Benchmark for C2H5Cu2N5O5S (P21/c)

Volume
- lab: 9.69 Å³/atom (293 K, diffraction)
- calculated, r2SCAN+rVV10: 9.39 Å³/atom